DFT results

Calculations on a (110)-oriented α′-CoFe surface (9.9 Å thick film) with DFT-PBE yield an average DOS within approximately ±0.2 eV of the Fermi level of 0.614 states/eV per atom, a spin polarization near the Fermi level of -46.86 % and a maximum site-projected spin moment of 2.880 Bohr magnetons.
With DFT-PBEsol, we obtain for the (100) surface of RuRh5 (space group C2/m) (11.3 Å film) a mean nearest-neighbour (NN) spacing of 2.617 Å, a z_max − z_min of the slab's atomic positions of 9.264 Å and a minimum distance between any two atoms of 2.595 Å.
Calculations on the (110) surface of C (space group Fd-3m) (18.9 Å film, hydrogen-capped) with non-SCC DFTB+LJ (tight binding) yield a theoretical band gap E_g of 7.72 eV. In experiments on bulk C (diamond, Fd-3m), the band gap is 5.45 eV.
With GFN1-xTB (tight binding), we obtain for a Cl_S center (site 2 of 6) in TaMo3S6Se2 (space group Pm) (1 in every 12 substituted) an average DOS within approximately ±0.4 eV of the Fermi level of 0.200 states/eV per atom.
Calculations on NaCl-type yttrium antimonide with WC yield a theoretical band gap E_g of 0.00 eV.
Calculations on HgAlInSe4 (space group C2) with PET-OMAD-S (machine-learned potential) yield an excess enthalpy over a mechanical mixture of I-4 HgIn2Se4 and I-4 HgAl2Se4 of 0.737 meV/atom.
Calculations on cubic cesium cadmium chloride (space group Pm-3m) with DFT-PBE yield a volume per atom of 30.2 Å³/atom. As measured, CsCdCl3 (Pm-3m) has a volume of 28.12 Å³/atom (diffraction).
Calculations on the (110) surface of 3C-SiC (space group F-43m) (15.4 Å film, hydrogen-capped) with DFT-HSE06 yield a theoretical band gap E_g of 2.60 eV. When bulk SiC (3C, F-43m) is measured, the band gap is 2.2 eV (298 K).
Calculations on the (100) facet of matlockite (PbFCl) (space group P4/nmm) (6.1 Å thick film) with DFT-PBEsol yield a surface energy of 0.37 J/m².
With DFT (LDA), we obtain for a (11-20)-oriented InAlAs2 surface (space group P3m1) (4.1 Å thick film) an E_vac − E_VBM of 5.61 eV.
With DFT-PBEsol, we obtain for a (010)-oriented orthorhombic dinickel germanide surface (3.8 Å thick film) a surface energy of 1.85 J/m².
With DFT-PBE, we obtain for Ca3Zn3B2N6 (space group I4mm) an average DOS within approximately ±0.4 eV of the Fermi level of 0.100 states/eV per atom.
With DFT (LDA), we obtain for a Ge_Si× center in SiGe (space group Iba2) (32-atom supercell) an average DOS within approximately ±0.4 eV of the Fermi level of 0.200 states/eV per atom.
Calculations on lithium hydride (LiH) (space group Fm-3m) with DFT-PBEsol yield a theoretical band gap E_g of 2.73 eV.
With DFT-r2SCAN, we obtain for Th2Cu (space group I4/mcm) an average DOS within approximately ±0.4 eV of the Fermi level of 1.076 states/eV per atom.
With DFT-PBEsol, we obtain for a (110)-oriented Li2AuSn surface (space group F-43m) (9.1 Å thick film) a surface energy of 0.80 J/m².
Calculations on a Ge_Si× center (next to 3 C and 1 Ge) in GeSi5C5Sn (space group Cm) (36-atom supercell) with DFT-PBEsol yield a mean outward relaxation of the nearest neighbours around the defect of 0.074 Å and a maximum change in position of a host atom of 0.079 Å.
With PET-MAD-S 1.6 (machine-learned potential), we obtain for a neutral Sn-on-S antisite (site 3 of 3) in a sheet of TaSn2S5Se (36-atom cell, from the pure elements) a formation energy of 1.91 eV.
With DFT (LDA), we obtain for a neutral S-on-W antisite (site 1 of 2) in NbW2MoS8 (space group Pmm2) (24-atom cell, from the pure elements) (remark: doubtful: it includes the strain energy of another functional's geometry) a formation energy of 4.28 eV.
Calculations on a (0001)-oriented Al2Cu surface (space group P-3m1) (18.7 Å thick film) with optB88-vdW (remark: doubtful: it includes the strain energy of another functional's geometry) yield a surface energy of 1.21 J/m².
Calculations on a (100)-oriented PtPdSi2 surface (space group Pmn21) (7.1 Å thick film) with DFT-PBEsol yield a surface energy of 1.68 J/m².
Calculations on a (110)-oriented RhTaO4 surface (space group I41md) (9.5 Å thick film) with DFT (LDA) yield an E_vac − E_VBM of 6.67 eV.
Calculations on PbSnSSe (space group R3m) with DFT-PBE yield a heat of formation of -0.49 eV/atom.
Calculations on a sheet of MgSnGe2O4 with DFT-HSE06 yield a theoretical band gap E_g of 3.34 eV.
With PET-OMAD-S (machine-learned potential), we obtain for a (110)-oriented WMo surface (space group P4/mmm) (9.0 Å thick film) a surface energy of 3.24 J/m².
With DFT-PBE, we obtain for the (010) surface of Te2As2S (space group C2/m) (3.9 Å film) a conduction band minimum below the vacuum level of 4.17 eV.
With SevenNet-0 (machine-learned potential), we obtain for NaLiO (space group Pnma) a volume per atom of 10.2 Å³/atom.
With PET-OMat-S (machine-learned potential), we obtain for CoNiAl2 (space group Pmm2) a bulk modulus K of 143 GPa.
Calculations on Hf2Ta3C5 (space group Immm) with DFT-r2SCAN yield an average DOS within approximately ±0.2 eV of the Fermi level of 0.282 states/eV per atom.
With DFT-PBEsol, we obtain for Fe substituting for Mo (site 2 of 3) in TiMo3C2Si2 (space group P3m1) (8.33% Fe) a lattice parameter a of 3.076 Å, a c-axis length of 12.09 Å, a doped-site bond distance d_avg, averaged over the 3 nearest neighbours of 1.945 Å and a ΔV/V (per-atom volumes) of -1.233 %.
Calculations on the (001) surface of Ta2NbSi6 (space group C222) (6.6 Å film) with DFT-PBEsol yield a surface energy of 2.62 J/m².
With DFT-HSE06, we obtain for Cd2SeS (space group P-4m2) a theoretical band gap E_g of 1.67 eV.